Computed values

CuGe12Si16P3 in P1, triclinic by an optimally tuned hybrid with spin-orbit coupling => theoretical band gap Eg 0.5 eV
AlBi3S6 in Cmc21, orthorhombic by HSE06 => theoretical band gap Eg 2.2 eV
GdGa3B4O12 in R32, rhombohedral by HSE06 => theoretical band gap Eg 6.7 eV
Lu2Ba3O6 in I4/mmm, tetragonal by an optimally tuned hybrid with spin-orbit coupling => theoretical band gap Eg 4.7 eV
MoLu2O6 in P321, trigonal by r2SCANh => theoretical band gap Eg 3.4 eV
SnMg2GeN4 in Pmn21, orthorhombic by r2SCANh => theoretical band gap Eg 2.7 eV
BeSe in P63/mmc by DD-r2SCANH with spin-orbit coupling => theoretical band gap Eg 1.2 eV; vs measured: BeSe (F-43m): band gap 4.0 eV
AgClF in P21/c, monoclinic by HSE06 => theoretical band gap Eg 1.8 eV
GeSiO4 in P3121, trigonal by DD-RSH-CAM with spin-orbit coupling => theoretical band gap Eg 9.3 eV
monoclinic NbAlO4 by G0W0 with spin-orbit coupling => theoretical band gap Eg 6.1 eV
GaAlN2 in P3m1 by G0W0 with spin-orbit coupling => theoretical band gap Eg 4.7 eV
beta-Li3PO4 by TASK => theoretical band gap Eg 8.8 eV; vs measured: Li3PO4 (Pnma): optical gap 8.16 eV (single crystal, 293 K, optical absorption edge at K = 100 cm-1)
RbMn6O12 in P-1 by HSE06 => theoretical band gap Eg 1.5 eV
Dy2Ge2O7 in C2/m, monoclinic by HSE06 (remark: 4f levels left out) => theoretical band gap Eg 5.8 eV
Al2GeSe in I-42d, tetragonal by HSE06 => theoretical band gap Eg 1.8 eV
Co2VSi in Fm-3m by r2SCAN => theoretical band gap Eg 0.0 eV
ErSiO in P-3m1, trigonal by r2SCAN+rVV10 (remark: 4f levels left out) => theoretical band gap Eg 0.0 eV
Ga2Cu2Te3Se in C2, monoclinic by DD-RSH-CAM with spin-orbit coupling => theoretical band gap Eg 1.5 eV
Sc3SbTe3 in I4132 by HSE06 => theoretical band gap Eg 0.0 eV
GaGe2Sb in I-42d by HSE06 => theoretical band gap Eg 0.4 eV
ZnCu2SiSeS3 in Cm, monoclinic by DD-RSH-CAM with spin-orbit coupling => theoretical band gap Eg 2.8 eV
CdCu2SiTe2Se2 in Fmm2, orthorhombic by an optimally tuned hybrid with spin-orbit coupling => theoretical band gap Eg 1.3 eV
SiTeS in P21/c, monoclinic by r2SCANh => theoretical band gap Eg 2.9 eV
Lu2SiI2 in R-3m, rhombohedral, start: HSE06 by G0W0 from HSE06 with spin-orbit coupling => theoretical band gap Eg 0.7 eV